Calculated properties

Task: estimate the SevenNet-0+D3(BJ) (machine-learned potential) result for Al2SeS [P-6m2].
Answer: average volume per atom 22.8 Å³/atom

Task: estimate the rigid-ion Morse (force field) result for tetragonal perovskite SrZrO3 (+1.2% (001) biaxial strain).
Answer: average volume per atom 14.4 Å³/atom
Measurements on unstrained SrZrO3 (Pnma) find a volume of 13.79 Å³/atom (diffraction).

Q: What does DFT-PBE give for SnSi2Ge3 [P3m1] (-1.6% (11-20) biaxial strain)?
A: The average volume per atom is 24.0 Å³/atom.

Q: What does PBE+D3(BJ) give for SbB7N8 [P-6m2]?
A: The average volume per atom is 10.7 Å³/atom.

Task: estimate the PET-OMat-S (machine-learned potential) result for Co4NiSi10 (cobalt nickel silicide) [C2/m] (uniaxial strain ε = -3.6% along [010]).
Answer: average volume per atom 12.7 Å³/atom

Q: What does CHGNet 0.3.0 (machine-learned potential) give for WHf2SiO8 [P2]?
A: The average volume per atom is 11.2 Å³/atom.

Q: What does PET-OMAD-S (machine-learned potential) give for NbGe2 [Fddd]?
A: The average volume per atom is 15.9 Å³/atom.

Q: What does DFT (r2SCAN) give for η-AuSn4 [Ccce] (+0.75% (010) biaxial strain)?
A: The average volume per atom is 25.7 Å³/atom.
Measurements on unstrained AuSn4 (Aea2) find a volume of 24.84 Å³/atom (diffraction).

Task: estimate the DFT-PBE result for Cd4P6ICl [C2] (+1.6% (010) biaxial strain).
Answer: average volume per atom 24.5 Å³/atom

Q: What does DFT (LDA) give for simple cubic As?
A: The average volume per atom is 19.2 Å³/atom.
Experimentally, As (R-3m) has a volume of 21.33 Å³/atom (78 K, diffraction).

Q: What does rev-vdW-DF2 give for B2 RuAl [Pm-3m]?
A: The average volume per atom is 13.5 Å³/atom.
As measured, RuAl (Pm-3m) has a volume of 13.39 Å³/atom (diffraction).

Q: What does PET-OMat-S (machine-learned potential) give for Sn2Ge3Si3 [Pm]?
A: The average volume per atom is 25.4 Å³/atom.

Task: estimate the PBEsol+D3(BJ) result for Ga6P5As [Pmm2] (+0.8% (100) biaxial strain).
Answer: average volume per atom 20.7 Å³/atom

Task: estimate the DFT-PBEsol result for Pt6Si2Ge [P-6].
Answer: average volume per atom 14.6 Å³/atom

Task: estimate the WC result for Sc3InN4 (scandium indium nitride) [R-3m] (uniaxial strain ε = -0.75% along [1-100]).
Answer: average volume per atom 11.6 Å³/atom

Task: estimate the DFT (LDA) result for SnSi9C2 [Cm] (-1% uniaxial strain along [010]).
Answer: average volume per atom 16.9 Å³/atom

Task: estimate the DFT (LDA) result for GeSnC2 [R3m].
Answer: average volume per atom 13.4 Å³/atom

Q: What does DFT-PBEsol give for Zn3Al2Ge3N8 [Cmm2]?
A: The average volume per atom is 11.3 Å³/atom.

Task: estimate the PET-OMat-S (machine-learned potential) result for SrFeNO2 [P4/mmm].
Answer: average volume per atom 12.3 Å³/atom

Q: What does rSCAN give for Ba2N [R-3m]?
A: The average volume per atom is 35.5 Å³/atom.
Experimentally, it has a volume of 35.03 Å³/atom (293 K, diffraction).

Q: What does PET-OMat-S (machine-learned potential) give for Ni3Ag2Cu7 intermetallic [P-4m2]?
A: The average volume per atom is 12.5 Å³/atom.

Task: estimate the GFN1-xTB (tight binding) result for Si4GeSn3 [R3m] (+1.6% (0001) biaxial strain).
Answer: average volume per atom 26.5 Å³/atom

Task: estimate the DFT-PBE result for YVCoAg [Amm2].
Answer: average volume per atom 19.4 Å³/atom

Task: estimate the PET-OMat-S (machine-learned potential) result for Cd6SSe4Te [P3m1].
Answer: average volume per atom 30.3 Å³/atom

Task: estimate the SevenNet-0 (machine-learned potential) result for TiNiSi4 (titanium nickel silicide) [R-3m] (uniaxial strain ε = -3% along [1-100]).
Answer: average volume per atom 14.9 Å³/atom

Task: estimate the DFT (LDA) result for Ti2Si3C3Sn2 [R3m].
Answer: average volume per atom 14.9 Å³/atom

Q: What does DFT-PBE give for SbAlP2 [P-4m2]?
A: The average volume per atom is 25.3 Å³/atom.

Q: What does PET-OMAD-S (machine-learned potential) give for Cs2AuInI6 (cesium gold indium iodide) [P4/mmm]?
A: The average volume per atom is 39.6 Å³/atom.

Task: estimate the DFT (LDA) result for Li3Sb [P4/mmm].
Answer: average volume per atom 17.4 Å³/atom
As measured, Li3Sb (Fm-3m) has a volume of 17.75 Å³/atom (diffraction).

Q: What does PET-OMAD-S (machine-learned potential) give for CuAl3 intermetallic [Pm-3m]?
A: The average volume per atom is 14.7 Å³/atom.

Q: What does PET-OMat-S (machine-learned potential) give for Heusler MnCo2Ga [Fm-3m]?
A: The average volume per atom is 11.5 Å³/atom.

Q: What does DFT-PBE give for RbKCd2F6 [Fm-3m]?
A: The average volume per atom is 18.0 Å³/atom.